* MgZn7S6Se2 in P3m1, trigonal, +3% biaxial strain in the (0001) plane, other dimensions held: PBEsol computed VBM–CBM gap 1.4 eV
* TiWN2 in R-3m: PBEsol density of states within about 0.2 eV of the Fermi energy 0.510 states/eV per atom, avg. Fermi velocity v_F 6.280 10⁵ m/s
* CoIr in P4/nmm, tetragonal, P4/nmm order with 50% unlike pairs: PBE computed VBM–CBM gap 0.0 eV
* Ga3AlPAs3 in Cm, monoclinic: LDA computed E_g (direct) 0.771 eV
* InTe, sheet: GLLB-SC directionally averaged hole effective mass (harmonic mean) 0.845 m_e
* Cu2PbGeS4 in I-4, tetragonal, -1.2% biaxial strain in the (001) plane: WC computed VBM–CBM gap 0.6 eV [measured: unstrained Cu2PbGeS4 (phase not stated): band gap 1.55 eV (trigonal)]
* fcc Cu, +1% biaxial strain in the (001) plane: PBEsol V/N 11 Å³/atom [measured: unstrained Cu (Fm-3m): volume 11.81 Å³/atom (diffraction)]
* Ta3VO10 in Pm, monoclinic, +0.8% biaxial strain in the (001) plane: SevenNet-l3i5 (machine-learned potential) (remark: doubtful: the cells may differ in a second way, such as a distortion that only some of them made, so their differences needn't come from the stated change) V/N 14 Å³/atom
* Eu3Pt7C2 in R-3m, rhombohedral: PBE+U enthalpy of formation -0.3 eV per atom
* spherocobaltite (CoCO3), no spin: PBE V/N 9 Å³/atom [measured: CoCO3 (R-3c): volume 9.37 Å³/atom (diffraction)]
* InAl3O6 in Cm, monoclinic: SevenNet-l3i5 (machine-learned potential) compression modulus 152 GPa
* GaAlAsP in Pmm2, orthorhombic: PBEsol static dielectric constant κ 12
* LaEuO3 in P3m1: PBEsol compression modulus 124 GPa
* A15 Nb3Pt in Pm-3n, -3% biaxial strain in the (111) plane: PBE density of states within about 0.2 eV of the Fermi energy 1.129 states/eV per atom
* KNbO3 in P4mm, tetragonal, -0.75% uniaxial strain along [110]: r²SCAN (remark: doubtful) conduction-band effective mass 0.44 m_e
* CdHg3STe3 in Pmm2, orthorhombic, +0.75% uniaxial strain along [100]: Stillinger-Weber (force field) (remark: without LO-TO splitting) highest Γ-point phonon frequency 325 cm^-1